Computed values

[r²SCAN] Pd5CdSb in P4/mmm, tetragonal: calculated VBM–CBM gap = 0.0 eV
[r²SCAN] Y6CoTe2 in Amm2, orthorhombic: calculated VBM–CBM gap = 0.0 eV
[HSE] Na2CdSe2 in Iba2, orthorhombic: calculated VBM–CBM gap = 2.3 eV
[r2SCAN+rVV10] RbNi2Zn4Sb2 in I4/mmm: calculated VBM–CBM gap = 0.0 eV
[r²SCAN] TeO3 in P6322, hexagonal: calculated VBM–CBM gap = 0.9 eV [experiment: TeO3 (VF3-type rhombohedral (phase I, beta-TeO3), R-3c): band gap = 3.25 eV (powder)]
[r²SCAN] AgFe2O4 in P-1: calculated VBM–CBM gap = 0.3 eV
[HSE] IrSi3P3 in Cm, monoclinic: calculated VBM–CBM gap = 2.0 eV [experiment: smallest direct gap = 1.8 eV (powder, diffuse reflectance)]
[HSE] Na2Li2TeO5 in C2/m: calculated VBM–CBM gap = 4.2 eV
[r2SCAN+rVV10] Pb2PtI6 in P21/c: calculated VBM–CBM gap = 1.2 eV
[HSEsol] BaAg2SnSe4 in I222, orthorhombic: calculated VBM–CBM gap = 0.8 eV [experiment: band gap = 1.42 eV (298 K, diffuse reflectance)]
[r2SCANh] BiGaO3 in R3c, rhombohedral: calculated VBM–CBM gap = 4.3 eV
[HSE] AcTaO4 in I41/a, tetragonal: calculated VBM–CBM gap = 6.6 eV
[r²SCAN] Ni3Ir5Al3Si5 in P1, triclinic: calculated VBM–CBM gap = 0.0 eV
[r²SCAN] YNb2Si2 in P4/mbm, tetragonal: calculated VBM–CBM gap = 0.0 eV
[r²SCAN] BaCo2Al9 in P6/mmm, hexagonal: calculated VBM–CBM gap = 0.0 eV [experiment: band gap = 0 eV (hexagonal BaFe2Al9 type, metallic, no gap)]
[HSEsol] CaCu2TeBr2 in C2/m, monoclinic: calculated VBM–CBM gap = 0.6 eV
[r²SCAN] MgSc2SiO6 in P21/c, monoclinic: calculated VBM–CBM gap = 5.2 eV
[r2SCANh] LaMgBeH7 in Cm: calculated VBM–CBM gap = 4.2 eV
[r²SCAN] Nb2B3 in Cmcm, orthorhombic: calculated VBM–CBM gap = 0.0 eV
[r²SCAN] Mn2CoGe2 in Pnma, orthorhombic: calculated VBM–CBM gap = 0.0 eV
[r²SCAN] Li4BN2I in I41/amd, tetragonal: calculated VBM–CBM gap = 2.9 eV
[HSE] CsKPtP2 in Pc: calculated VBM–CBM gap = 0.0 eV
[HSE] NpF4 in I422, tetragonal: calculated VBM–CBM gap = 3.7 eV
[HSEsol] KMgTlSb2 in I-4m2, tetragonal: calculated VBM–CBM gap = 0.0 eV
[r2SCAN0] Na2ZrF6 in P312: calculated VBM–CBM gap = 10.5 eV
[HSE] KNbCl6 in P312, trigonal: calculated VBM–CBM gap = 3.5 eV
[HSE] Nb4Te4I3Cl9 in P1, triclinic: calculated VBM–CBM gap = 1.7 eV
[r²SCAN] KAu4In4 in I4/m, tetragonal, non-spin-polarized: calculated VBM–CBM gap = 0.0 eV
[HSE] Hf5Sn2Se12 in C2/m, monoclinic: calculated VBM–CBM gap = 1.4 eV
[r²SCAN] Mn2PtAg5B2 in Pmmn, orthorhombic: calculated VBM–CBM gap = 0.0 eV
[HSE06+D3] Rb2GeBr6 in Fm-3m, cubic: calculated VBM–CBM gap = 1.7 eV
[HSE] Cs2RbHgF6 in Fm-3m, cubic: calculated VBM–CBM gap = 1.1 eV